First-principles data

monoclinic Hf₅N₅O₂ (C2/m, no. 12) (-1.5% uniaxial strain along [010], other dimensions held) was studied in LDA, where its computed band gap equals 0.0 eV.

Within HSE06@PBE, tetragonal ordered Ca₀.₅Sr₀.₅O₂ (I422, no. 97) is found to have a computed band gap of 4.9 eV.

In experiments on LaBr3 (P63/m), the band gap is 5.9 eV. Within HSE06, hexagonal lanthanum(III) bromide (P6₃/m, no. 176) is found to have a computed band gap of 4.6 eV.

Within PBEsol, monoclinic ordered HgS₀.₅Se₀.₅ (Cm, no. 8) (+2.4% biaxial strain in the (010) plane, other dimensions held) is found to have a computed band gap of 0.0 eV.

PbGe4Se3Te2 (R3m) was studied in HSEsol, where its computed band gap equals 0.7 eV.

In the lab, SiO2 (phase not stated) shows a band gap of 9.0 eV (indirect). coesite (silicon dioxide) was studied in HSE06@PBE, where its computed band gap equals 7.6 eV.

CoCu (R-3m) was studied in LAK, where its computed band gap equals 0.0 eV.

Experimentally, Mo2S3Se (alloy, P63/mmc) has an optical gap of 1.79 eV (1 layer, photoluminescence). Mo2S3Se (P3m1) (-0.5% uniaxial strain along [11-20]) was studied in HSE06@PBE, where its computed band gap equals 1.2 eV.

When unstrained HgS (trigonal) is measured, the band gap is 2.0 eV (approximate value). trigonal mercuric sulfide (P3₂21, no. 154) (on the lattice of HgSe) was studied in GW (G0W0 from PBE), where its computed band gap equals 3.2 eV.

monoclinic bismuth antimonate (P2₁/c, no. 14) was studied in PBEsol, where its computed band gap equals 1.4 eV.

Within PBE, monoclinic Cd₃SeTe₂ (Cm, no. 8) is found to have a computed band gap of 0.6 eV.

Within HSEsol, cubic KLaTi₂O₆ (potassium lanthanum titanium oxide) (Fm3̄m, no. 225) is found to have a computed band gap of 3.1 eV.

Within WC, a free-standing 2D crystal of CdNiTiTe₄ (cadmium nickel titanium telluride) is found to have a computed band gap of 0.0 eV.

LiTi₂O₄ spinel (+0.75% biaxial strain in the (001) plane) was studied in RPBE, where its computed band gap equals 0.0 eV.

Mg2ScNbO6 (P4/mmm) was studied in HSE06, where its computed band gap equals 2.4 eV.

Within PBE0, orthorhombic iron(II) disulfide (-1.6% uniaxial strain along [001]) is found to have a computed band gap of 2.7 eV.

hexagonal CsAlSiO₄ (P6₃, no. 173) was studied in HSE06@PBE, where its computed band gap equals 6.5 eV.

As measured, TiO2 (Pbcn) has an optical gap of 3.18 eV (nanostructure, roughly, taken as an indirect gap, at an unstated temperature, by EELS and diffuse reflectance, on a nanocrystalline powder). Within r²SCAN, titania-II (+1% uniaxial strain along [001], other dimensions held) is found to have a computed band gap of 3.0 eV.

Within PBEsol, orthorhombic HfGe₃O₈ (Amm2, no. 38) (on the lattice of HfZr3O8) is found to have a computed band gap of 0.0 eV.

Experiment gives unstrained LiCl (Fm-3m) a band gap of 9.5 eV (approximate, exciton absorption not clearly separated, optical absorption). rock-salt lithium chloride (Fm3̄m, no. 225) (-2% uniaxial strain along [111]) was studied in rSCAN, where its computed band gap equals 7.1 eV.

triclinic Ag₄TeO₅ (P1̄, no. 2) (+2% biaxial strain in the (010) plane) was studied in PBEsol0, where its computed band gap equals 1.5 eV.

Experiment gives BeO (P63mc) a band gap of 10.4 eV. zinc-blende beryllia was studied in SCAN, where its computed band gap equals 7.8 eV.

Within HSE06@PBE, rhombohedral ordered ZnGa₁.₅Al₀.₅O₄ (R3̄m, no. 166) (+1.5% biaxial strain in the (0001) plane) is found to have a computed band gap of 4.4 eV.

In experiments on unstrained Ba2YNbO6 (Fm-3m), the band gap is 3.8 eV (powder, diffuse reflectance). cubic BYNO (Fm3̄m, no. 225) (on the lattice of Ba2ScNbO6) was studied in r²SCAN, where its computed band gap equals 3.6 eV.